DFT results

| crystal | symmetry | system | theory | remark | result | experiment |
|---|---|---|---|---|---|---|
| chalcopyrite-type zinc tin phosphide | - | - | HSE06 hybrid DFT | - | calculated widest gap near the Fermi level 1.718 eV; calculated gap between filled and empty levels 1.718 eV | band gap 1.45 eV (298 K) |
| La3SnO2 | #139 | - | SG4 | - | density of states within about 0.4 eV of the Fermi level 0.452 states/eV per atom | - |
| NaAgZnSnS4 | #82 | - | WC | doubtful: it includes the strain energy of another functional's geometry | energy of mixing from Ag2ZnSnS4 and Na2ZnSnS4 in the I-42m structure 1.346 meV/atom | - |
| SrWGaO5 | #15 | - | HSE06 hybrid DFT | - | density of states within about 0.4 eV of the Fermi level 0.207 states/eV per atom | - |
| Hf2NbTe2 | I4/mmm | neutral Te-on-Hf antisite, 25-atom cell, from the pure elements | r2SCAN+D3(BJ) | - | formation energy 1.11 eV | - |
| TiMoGe4(110) slab | #22 | 8.5 Å film | DFT (PBEsol) | - | work function 4.26 eV | - |
| MnSn4Te5(110) slab | #79 | 20.7 Å film | r2SCAN meta-GGA | not the ground state | mean distance to the nearest neighbour 2.936 Å; distance between the film's outermost nuclei 19.06 Å; shortest distance between two atoms 2.776 Å | - |
| ZnTaNO2 | #140 | - | r2SCAN50 | - | calculated band gap 3.94 eV | - |
| Ca4FeO5(100) slab | #87 | 14.7 Å film | MS-B86bl | - | largest spin moment on one atom 3.602 μB | - |
| Ba2ScAsO6 | #225 | fluorine dopant on an oxygen site, 1 in 24 | DFT (PBEsol) | doubtful | net spin moment of the cell 0.111 μB; largest spin moment on one atom 0.021 μB | - |
| FrCuAs | C2/m | (010) surface, 6.2 Å film | r2SCAN+D3(BJ)-ATM+SOC | - | electron affinity 2.94 eV | - |
| wurtzite cadmium telluride(10-10) slab | - | 11.9 Å film | DFT-LDA | - | calculated band gap 1.20 eV | CdTe (P63mc): band gap 1.47 eV (film, UV-Vis absorption) |